We ran DFT-r2SCAN on tetragonal PdCo [P4/nmm] and found that its magnetic moment is 1.11 μB/atom. In the lab, PdCo (alloy, Fm-3m) shows a saturation moment per atom of 1.165 μB (magnetic induction). When tetragonal MgSr20Ba6O26 [I4mm] is calculated with DD-r2SCANH with spin-orbit coupling, the DD-r²SCANH direct–fundamental gap difference E_g,dir − E_g is 0.04 eV.